Calculated properties

With r2SCAN+rVV10, we obtain for the (01-1) surface of C12As4N12BrF31 (space group P1) a specific surface energy of 0.12 J m⁻².

With r2SCAN+rVV10, against HSE06's band edges, we obtain for interstitial H in GaB4As5 (space group I-4m2) a depth ΔE of the deepest defect level from the closer of Ec and Ev of 0.08 eV, a donor ionization energy ΔED from the conduction band edge of 1.00 eV and an acceptor energy level EA measured from the top of the valence band of 0.08 eV.

Calculations on half-Heusler ZrNiSn (temperature: 300, doping: 20) with scattering in proportion to the density of states in r2SCAN with spin-orbit coupling yield a Seebeck coefficient at 300 K and an electron concentration of 10²⁰ cm⁻³ with a scattering rate proportional to the density of states of -139 μV/K and a thermopower at p = 10²⁰ cm⁻³ and T = 300 K with a scattering rate proportional to the density of states of 203 μV/K.

With r2SCAN, we obtain for CsMg2(BF4)5 (space group P-1) a bulk modulus B of 6 GPa.

Calculations on Li2Sr3Al2ON4 (space group P21/c) with r2SCAN yield a net spin moment of 0.00 μB/atom.

Calculations on Pd3AuB (space group Pm-3m) with r2SCAN yield a net spin moment of 0.00 μB/atom.

With HISS, we obtain for Ba2CaO2Br2 (space group I4/mmm) a calculated HISS band gap of 5.22 eV and a calculated Eg^dir − Eg (HISS) of 0.02 eV.

With r2SCAN, we obtain for a neutral Sc vacancy in ScSeS (space group P21/c) (Sc-rich) a ΔEf of 6.01 eV.

With HSE06, we obtain for Hf5O9S (space group P-1) a calculated Eg (direct) of 2.47 eV.

With r2SCAN+rVV10, we obtain for Zr3Pb2C2 (space group R-3m) a bulk modulus B of 116 GPa.

Calculations on Mg2UN3 (space group C2/m) with r2SCAN yield a bulk modulus B of 148 GPa.

With r2SCAN, we obtain for Sn2Nb2O7 (space group P2/c) an elastic shear modulus of 19 GPa and a Young's modulus of 48 GPa.

With r2SCAN+U, we obtain for Rb12AgU5Br36 (space group P-1) (remark: the magnetic order is undecided) a site magnetic moment (max.) of 1.93 Bohr magnetons and a volume magnetization μ0M of 0.03 T.

Calculations on Ba2HgO3 (space group Imm2) with r2SCAN yield an atomic volume of 19.8 Å3/atom.

With r2SCANh, we obtain for ZB InAs a ΔHf of -0.42 eV atom⁻¹. Experiment gives InAs (F-43m) a formation enthalpy of -60 kJ/mol, or -0.311 eV per atom (at 298 K, by tin solution calorimetry).

With r2SCAN, we obtain for ZnSiAs2 (space group C222) a ΔHf of -0.27 eV atom⁻¹. Experiment gives ZnSiAs2 (I-42d) a formation enthalpy of -92.9 kJ/mol.